At the r²SCAN level, Cs2 P4 Sn1 Zn3 [Ibam] shows a cell volume per atom of 25.6 Å³/atom.

At the r²SCAN level, the (100) facet of Ga15 In1 Se32 Te8 [I-4] shows a surface energy per unit area of 0.24 J m⁻².

According to r2SCAN+rVV10, the (10-17) facet of ordered PbTe0.5Se0.5 [R-3m] has a surface energy per unit area of 0.44 J m⁻².

At the r²SCAN level, the H_i defect in B5 Ca2 Os3 [C2] shows a H–host binding energy for a single guest atom of 0.09 eV, a partial atomic volume of a single added H atom of 2.8 Å³ and a change in total magnetic moment of the cell on adding one H atom of 0.00 Bohr magnetons.

According to r²SCAN, As2 Cd1 Ge1 K1 [P-1] has a ΔEf of -0.40 eV/atom.

According to HSE, Na2 Se3 Sn2 [I2_13] has a calculated Eg of 1.28 eV.

At the r²SCAN level, Ga1 Ge2 Na5 [P2_1/m] shows a ΔEf of -0.20 eV/atom.

At the r²SCAN level, the (114) surface of La3Ni4Si4 [Immm] (no spin) shows a surface energy per unit area of 1.14 J m⁻².

At the the study of adsorption in HSE06+D4 (starting from r2SCAN+rVV10's structures) level, the (010) facet of Cs1 P5 [Pmc2_1] shows an E_ads of CO (HSE06+D4) of -0.20 eV.

At the r2SCANh level, Ag16 Ga16 S24 Se1 Te7 [C2] shows a calculated Eg of 1.97 eV.

According to r2SCAN+rVV10, CaGeSe2 [R-3m] has a calculated density of 4.64 g/cm^3, a decomposition energy ΔEd (compound minus competing phases) of 110 meV per atom and an E_coh of 4.10 eV/atom.

According to r²SCAN, Cu6 In6 Na1 [Immm] has a ΔEf of -0.07 eV/atom.

According to r²SCAN, the (201) surface of NaCu3Sb2 [C2/m] has a surface energy per unit area of 0.36 J m⁻².

According to G₀W₀@r2SCAN (with r2SCAN's spin-orbit coupling added), O3 Sc1 Y1 [Pnma] has a smallest direct bandgap in single-shot GW (G₀W₀) with spin–orbit effects of 7.15 eV and a calculated Eg,dir − Eg (G0W0+SOC) of 0.04 eV.

At the r2SCAN+rVV10 level, the (1-11) facet of H64 Hf1 Sn15 [P1] shows a surface energy per unit area of 0.08 J m⁻².

According to r2SCAN+U, Ca2 Cr1 O4 [Pbca] has a calculated Eg of 0.78 eV.

At the DD-r2SCANH with spin-orbit coupling level, Ga2 In1 Te3 [C2/m] shows a DD-r²SCANH direct–fundamental gap difference Eg,dir − Eg of 0.02 eV.

At the r2SCAN+rVV10 level, the (001) facet of Ag1 Ca2 Zn3 [Cm] shows a surface energy per unit area of 0.81 J m⁻².

At the r²SCAN level, Ba1 Hf1 O9 Si3 [P-6c2] shows a cell volume per atom of 14.2 Å³/atom. Measurements on it find a volume of 14.20 Å³/atom (diffraction).

According to HSE06+D3, O22 Pb18 Si1 Ti1 [I4] (no spin) has a calculated direct gap Eg^dir of 2.71 eV and a calculated density of 9.41 g/cm^3.

At the r2SCAN+rVV10 level, Sb3 Se2 [R-3m] shows a cell volume per atom of 27.7 Å³/atom.

At the r²SCAN level, the (101) facet of Ag2 Cu1 S4 Sb1 [I-42m] shows an ionization potential of 5.50 eV.

At the GGA-PBEsol level, the (11-20) facet of Ga3 La1 Pd2 [P6/mmm] shows a surface energy per unit area of 1.25 J m⁻².

At the r²SCAN level, Mo2GaC MAX phase [P63/mmc] shows a bulk modulus B of 204 GPa.

According to r²SCAN, Fe3 Ni13 [P4/mmm] has a ΔEf of -0.09 eV/atom.

According to r²SCAN, La2 Sb1 Sn1 [Cmcm] has a calculated Eg of 0.00 eV.

According to r²SCAN, CrTi4S8 [C2/m] has a bulk modulus B of 60 GPa.

According to r²SCAN, Cd1 Na2 Te2 [Ibam] has a net magnetic moment μ of 0.00 μB per atom.

According to r²SCAN, the (110) facet of InVO4-I has an ionization potential of 7.07 eV.

According to rev-vdW-DF2, Ca2 In2 S5 [P-3m1] has a cell volume per atom of 25.1 Å³/atom.

At the r²SCAN level, the (101) facet of Ge2 Pt3 [Pnma] shows a surface energy per unit area of 1.10 J m⁻².

At the r²SCAN level, the (110) surface of Nd3Ni3Bi4 [I-43d] (no spin) shows a surface energy per unit area of 0.91 J m⁻².